At the GGA-PBEsol level, AuAgTe4 (space group P2/c) (+1.5% uniaxial strain along [010]) shows an E(ε) − E(0) of 0.568 meV per atom and a uniaxial stress σ (positive in tension) of 0.465 GPa.
At the GGA-PBE level, Ni2FeCo (space group P4mm, No. 99) (+1% uniaxial strain along [001]) shows a magnetic moment of 1.38 μB/atom.
At the GGA-PBE level, RuGa (space group Pm-3m) (on the lattice of CoGa) shows an electronic density of states near the Fermi level (within about 0.2 eV) of 0.761 states/eV per atom, a ⟨v_F⟩ of 5.360 10⁵ m/s, a direction-averaged Drude plasma frequency of 8.172 eV and a direction-averaged ρλ of 5.424 10⁻¹⁶ Ω m².
According to vdW-DF-cx, Zn4SSe2Te (space group Pmm2, No. 25) (+1% uniaxial strain along [100]) has an E(ε) − E(0) of 0.450 meV per atom and a uniaxial stress σ (positive in tension) of 0.598 GPa.
According to GFN1-xTB (tight binding), MoNbSe4 (space group P-6m2, No. 187) has an electronic density of states near the Fermi level (within about 0.2 eV) of 0.807 states/eV per atom.
According to GGA-PBE, Zn4Mg2S5Se (space group P3m1, No. 156) has a mass per unit volume of 3.500 g/cm3, an average nearest-neighbor distance of 2.395 angstrom, an a-axis length of 3.937 angstrom, a unit-cell edge length c of 19.42 angstrom and an average distance from the Zn site to its 4 nearest neighbors of 2.394 angstrom.
At the GGA-PBEsol level, V2W2Ge3Si5 (space group Pm, No. 6) shows a mass per unit volume of 8.459 g/cm3, an average nearest-neighbor distance of 2.548 angstrom, an a-axis length of 4.563 angstrom, a unit-cell edge length b of 4.533 angstrom, a unit-cell edge length c of 7.858 angstrom and a β angle of the conventional unit cell of 90.55 degrees.
At the GGA-PBE level, RuTiSr2O6 (space group P4/mmm, No. 123) (remark: doubtful) shows a magnetic moment of 0.07 μB/atom.
According to MACE-MPA-0 (machine-learned potential), InAgTeSe (space group I212121, No. 24) has an atomic volume of 32.0 A^3/atom.
At the SevenNet-0 (machine-learned potential) level, a free-standing 2D crystal of GeSb2Se2Te2 (remark: doubtful: it includes the strain energy of another functional's geometry) shows a formation enthalpy of -0.18 eV/atom.
At the GGA-PBE level, Ni6NbHf (space group P-6m2, No. 187) shows an atomic volume of 12.6 A^3/atom.
According to DFT-LDA, VTiSr2O6 (space group P4/mmm, No. 123) (+2.25% shear strain between [100] and [001]) has a magnetic moment of 0.05 μB/atom.
At the GGA-PBE level, Li2MgBi (space group P4/mmm) shows an electronic density of states near the Fermi level (within about 0.2 eV) of 0.253 states/eV per atom, a ⟨v_F⟩ of 8.260 10⁵ m/s, a Voigt–Reuss–Hill shear modulus of 24.26 GPa, a Young's modulus E in the Hill approximation of 57.66 GPa, a C11 of 72.86 GPa and a C12 of 15.38 GPa.
According to rVV10, PbScPCl2 (space group P-6m2, No. 187) has a frequency of the lowest Γ-point optical mode (negative values denote imaginary frequencies) of -88.57 cm⁻¹.
According to PBE+U, Mn3Ag2La2O10 (space group I4/mmm, No. 139) has a largest atomic spin magnetic moment of 3.350 μB.
At the r²SCAN level, Bi2RuAlO6 (space group R-3) shows a magnetic moment of 0.10 μB/atom.
At the DFT-LDA level, Pt3PdGe2Si2 (space group Pm, No. 6) (+2.4% biaxial strain in the (001) plane) shows an electronic density of states near the Fermi level (within about 0.2 eV) of 0.261 states/eV per atom.
At the GGA-PBEsol level, Hf3Cr2N5 (space group R-3m) shows a formation enthalpy of -1.42 eV/atom.
According to PBE+D3(BJ), HfSSe (space group P2/m, No. 10) (-3% biaxial strain in the (100) plane) has an atomic volume of 21.8 A^3/atom.
According to GGA-PBE, Ce2Pt2CdPb (space group Cm) (+1.5% biaxial strain in the (001) plane) has a largest atomic spin magnetic moment of 0.670 μB, an E(ε) − E(0) of 3.725 meV per atom and a mean in-plane stress (negative in compression) of 1.607 GPa.
According to GGA-PBEsol, Ga2InAs2Sb (space group Imm2, No. 44) (+2% biaxial strain in the (001) plane) (remark: without LO-TO splitting) has a highest phonon wavenumber at q = 0 (without LO–TO splitting) of 248 cm⁻¹.
According to r²SCAN, Pb2SbBr (space group P3m1, No. 156) (+1.5% biaxial strain in the (0001) plane) has an a-axis length of 4.607 angstrom, a unit-cell edge length c of 8.514 angstrom, a mass per unit volume of 6.538 g/cm3, an average nearest-neighbor distance of 3.117 angstrom, a shortest Br–neighbor distance in the first coordination shell of 3.158 angstrom and a maximum distance from Br to its first-shell neighbors of 3.446 angstrom.
In the lab, unstrained NiPS3 (monoclinic layered honeycomb, C2/m) shows an ordered moment of 1.05 μB (for Ni, quoted from earlier experiment). According to r²SCAN+rVV10, NiPS3 (nickel phosphorus trisulfide) (space group C2/m, No. 12) (-0.5% biaxial strain in the (001) plane) has a hole effective mass (harmonic mean over directions) of 0.996 mₑ, a largest atomic spin magnetic moment of 1.350 μB, an E(ε) − E(0) of 0.615 meV per atom and a mean in-plane stress (negative in compression) of -0.963 GPa.
According to r²SCAN+rVV10, CuInH2O2 (space group P-4m2, No. 115) (remark: doubtful) has an electronic density of states near the Fermi level (within about 0.2 eV) of 0.083 states/eV per atom.
At the SevenNet-0 (machine-learned potential) level, Zn3SSeTe (space group P3m1, No. 156) (remark: without LO-TO splitting) shows a highest phonon wavenumber at q = 0 (without LO–TO splitting) of 198 cm⁻¹.
According to LAK, Ni4SiGe3 (space group Pm, No. 6) (remark: doubtful: it includes the strain energy of another functional's geometry) has a formation enthalpy of -0.15 eV/atom.
In experiments on Mo (Im-3m), the volume is 15.58 Å³/atom (diffraction). According to r²SCAN, Mo (space group Im-3m) has an atomic volume of 15.7 A^3/atom.
According to PBE+D3, Mg2PI (space group R3m, No. 160) (on the lattice of Mg2PBr) has a C33 of 63.19 GPa and a C44 of 9.95 GPa.
According to optB88-vdW, inverse perovskite Ba3PbO (space group Pm-3m) has a Voigt–Reuss–Hill shear modulus of 27.02 GPa, a Young's modulus E in the Hill approximation of 65.85 GPa, a C11 of 73.82 GPa, a C12 of 21.59 GPa, a C44 of 27.64 GPa and a Hill-averaged Poisson ratio of 0.219.
At the GGA-PBEsol level, NbFe2BaO6 (space group R3, No. 146) shows a mass per unit volume of 6.031 g/cm3, an average nearest-neighbor distance of 2.021 angstrom, an a-axis length of 5.375 angstrom, a unit-cell edge length c of 14.46 angstrom and an average distance from the Nb site to its 6 nearest neighbors of 2.013 angstrom.
At the GGA-PBEsol level, HfV2N3 (space group I4/mmm) shows a formation enthalpy of -1.41 eV/atom.
Experimentally, NdCrO3 (Pm-3m) has a volume of 11.77 Å³/atom (diffraction). At the PET-OMat-S (machine-learned potential) level, NdCrO3 (neodymium chromite) (space group Pm-3m, No. 221) shows an atomic volume of 11.8 A^3/atom.